Formula, Symmetry, Case, Theory, Remark, Calculated band gap Eg [eV], measured
BN, F-43m, +2.4% shear strain between [110] and [001], HSE06 hybrid DFT, -, 5.7, "unstrained BN (zincblende, F-43m): band gap = 6.17 eV"
GaAlPAs, Pmm2, "-3% biaxial strain in the (001) plane, other dimensions held", GW (G0W0 from r2SCAN), -, 1.7, -
BaNiPb2, "Cmcm, orthorhombic", -, HSE03, -, 0.0, -
Y2Zn2Cu, "C2/m, monoclinic", -, r2SCAN meta-GGA, -, 0.0, -
TiZn2Al5, C2/m, -, HSEsol, -, 0.0, -
WMo2Ni2, I4mm, -1.6% uniaxial strain along [001], GGA-PBEsol, -, 0.0, -
Zr2Pt2S6TeSe, "P1, triclinic", -, HSE06+D3(BJ), -, 0.8, -
C4H7I2NTe2, "Cc, monoclinic", uniaxial [001] strain of +3.6%, GGA-PBEsol, -, 1.7, -
FePdPt2Ni4, "P-4m2, tetragonal", -, PBEsol+SOC, -, 0.0, -
TiTe3, P4/mmm, +2% biaxial strain in the (110) plane, BLYP, -, 0.0, -
CoCu4In3, P3m1, -, DFT-LDA, -, 0.0, -
GaAlSe3, "Cmc2_1, orthorhombic", -, B1WC, -, 2.7, -
C7H8N4Se, P21, -, HSE06+D3(BJ), -, 3.2, -
YSO, Cm, Cm order with 82% unlike pairs, r2SCAN meta-GGA, -, 2.8, -
BaMgSeSO8, "R3, rhombohedral", -, DD-RSH-CAM, -, 9.2, -
Ba2LaTaO6, "R-3, rhombohedral", at p = 6 GPa, rSCAN, -, 4.2, -
HfNi6Ge6, "P6/mmm, hexagonal", -0.75% (0001) biaxial strain, DFT-LDA, -, 0.0, -
Fe3AlInSi3, "P-1, triclinic", -1% (001) biaxial strain, GW (G0W0 from HSE06), doubtful, 1.2, -
YAl2Hf3C5N, "P1, triclinic", -, r2SCAN meta-GGA, -, 0.0, -
high quartz (SiO2), -, uniaxial [0001] strain of +2.4%, GW (G0W0 from PBE), -, 8.7, "SiO2 (P3221): optical gap = 8.5 eV (the onset of absorption, not the exciton's peak, at 80 K, by optical absorption, on a single crystal)"
V2Pd2GeSi, "Pmc2_1, orthorhombic", -, PBEsol+DMFT, -, 0.0, -
Mg2SnZnO4, "P2/m, monoclinic", at p = 16 GPa, DFT-LDA, -, 0.2, -
Ta3MoO8, I4/mmm, -, HSE06 hybrid DFT, doubtful, 0.7, -
Hf3Zr3PtSb2, "P-62m, hexagonal", "(0001) in-plane biaxial strain of +2%, no out-of-plane cell relaxation", HSE06 hybrid DFT, -, 0.0, -